Computed values

We ran r²SCAN+U on GeMoO5 (Cmcm) and found that its volume is 12.0 A^3/atom. When RhPd4Ga2Ge (Pbam) is calculated with r²SCAN+rVV10, the volume is 14.3 A^3/atom. We ran r2SCAN meta-GGA on Sr2Cu2ZnO2Te2 (I4/mmm) and found that its volume is 18.9 A^3/atom. We ran HSE06 hybrid DFT on GeSO4 (Pnma) and found that its volume is 15.1 A^3/atom. When BaRe2C2 (I4/mmm) is calculated with r2SCAN meta-GGA, the volume is 17.9 A^3/atom. When NaLaMgTeO6 (Pc) is calculated with r2SCAN meta-GGA, the volume is 12.0 A^3/atom. When LaAc2BiO4Te2 (Cm) is calculated with r²SCAN+rVV10, the volume is 23.0 A^3/atom. When BaPtTeO6 (P312) is calculated with HSE06 hybrid DFT, the volume is 15.4 A^3/atom. We ran r2SCAN meta-GGA on Pd13Tl2 (Fmmm) and found that its volume is 15.9 A^3/atom. When ZrGe8Si3Se24 (C2) is calculated with r²SCAN+rVV10, the volume is 27.1 A^3/atom. We ran r2SCAN meta-GGA on Os2Al2Si (I4mm) and found that its volume is 13.3 A^3/atom. We ran r2SCAN meta-GGA on La3Ni6Zn5 (Immm) and found that its volume is 16.9 A^3/atom. When TaNi7P2 (I4/mmm) is calculated with r2SCAN meta-GGA, the volume is 11.9 A^3/atom. When NiHf3S6 (I41/amd) is calculated with r2SCAN meta-GGA, the volume is 20.1 A^3/atom. When La4Ac2CuW2O13Cl5 (P-1) is calculated with r²SCAN+rVV10, the volume is 15.7 A^3/atom. When Yb6Cu22Al (Fm-3m) is calculated with r2SCAN meta-GGA, the volume is 15.1 A^3/atom. When CaSbAsO6 (P312) is calculated with r²SCAN+rVV10, the volume is 12.3 A^3/atom. We ran r2SCAN meta-GGA on YMnSi (P4/nmm) and found that its volume is 19.3 A^3/atom. We ran r²SCAN+rVV10 on Al2SiSe (P-4m2) and found that its volume is 23.3 A^3/atom. We ran r2SCAN meta-GGA on RhCuAl2 (Fm-3m) and found that its volume is 13.2 A^3/atom. When Zn2RhV3O8 (R-3m) is calculated with r2SCAN meta-GGA, the volume is 10.7 A^3/atom. When Zn8Be8Ge15RuN32 (P-4) is calculated with B3LYP, the volume is 10.6 A^3/atom. We ran r2SCAN meta-GGA on Yb4ZrN4 (R-3m) and found that its volume is 15.6 A^3/atom. When cobalt diselenide (P-3m1) is calculated with r2SCAN meta-GGA, the volume is 18.2 A^3/atom. When CoSe2 (Pa-3) is measured, the volume is 16.76 Å³/atom (diffraction). When TlRhTe2 (P63/mmc) (no spin) is calculated with r²SCAN+rVV10, the volume is 26.3 A^3/atom. We ran optB86b-vdW on BaSnTeIF (P4/nmm) and found that its volume is 31.6 A^3/atom. We ran r²SCAN+rVV10 on Li31ZnO(CN2)15(OH) (Cm) and found that its volume is 11.5 A^3/atom. When Sr3Ag2S4 (R-3m) is calculated with r²SCAN+rVV10, the volume is 24.3 A^3/atom. We ran r²SCANh on Ga15TiSn7IrO40 (P1) and found that its volume is 11.9 A^3/atom. When RbMgBi (P4/nmm) is calculated with r2SCAN meta-GGA, the volume is 36.0 A^3/atom. When La2RuSi3 (Fmmm) is calculated with r2SCAN meta-GGA, the volume is 21.8 A^3/atom. When VSb2I2 (P-3m1) is calculated with r²SCAN+D3, the volume is 34.0 A^3/atom.